Simulation summary

crystal  space group  system  observed  functional  remark  result
tetragonal KO2  I4/mmm  -  volume = 18.16 Å³/atom (diffraction)  r²SCAN+rVV10  -  volume 16 Å³/atom
wurtzite beryllia  P6₃mc, No. 186  -  volume = 6.90 Å³/atom (diffraction)  AM05  -  volume 7 Å³/atom
rock-salt lanthanum mononitride  -  -  -  HSE06+D3  -  calculated least direct gap 0.52 eV
C15 CsBi₂  -  -  -  rVV10  -  energy of formation -0.4 eV/atom
post-perovskite calcium iridate  -  -  -  vdW-DF3-opt2  -  elastic constant C33 345 GPa; elastic constant C44 66.4 GPa; elastic constant C66 75.1 GPa
D022 vanadium trialuminide  -  -  -  LDA  -  volume 14 Å³/atom
hexagonal close-packed thallium metal  -  -  shear modulus = 2.8 GPa (hexagonal), Young's modulus = 8.27 GPa, Poisson's ratio = 0.45 (polycrystal, 295 K), C11 = 41.9 GPa (hexagonal, single crystal, 298 K), C12 = 35.4 GPa (single crystal, 300 K, ultrasonic pulse-echo), C13 = 29 GPa (hexagonal, single crystal, 298 K, adiabatic)  SCAN  -  isotropic shear modulus 5.06 GPa; isotropic Young's modulus 14.4 GPa; isotropic Poisson's ratio 0.428; elastic constant C11 36.4 GPa; elastic constant C12 31.6 GPa; elastic constant C13 28.3 GPa
rubidium tin bromide RbSn₂Br₅  I4/mcm, No. 140  r2SCAN+rVV10 optimized structure  optical gap = 3.2 eV (powder, optical spectroscopy)  HSE06  -  calculated band gap 3.0 eV
manganese tetraboride  P2₁/c, No. 14  -  a = 5.896, b = 5.367, c = 5.503 Å (monoclinic, P2_1/c setting, powder XRD, on the paper's own axes)  vdW-DF3-opt2  -  lattice constant a 5.423 Å; lattice constant b 5.342 Å; lattice constant c 5.456 Å; cell angle β 114.88 degrees
Ca2MgSi2O7  P-421m  -  -  r²SCAN  -  cohesive energy 6.15 eV per atom
α-dibismuth trimolybdenum dodecaoxide  -  -  -  BLYP  it relaxed far from the starting structure  lattice constant a 7.705 Å; lattice constant b 12.570 Å; lattice constant c 12.047 Å; cell angle β 108.02 degrees
rutile-type zinc difluoride  -  -  -  HSEsol  -  highest phonon at Γ with LO-TO splitting 531 cm⁻¹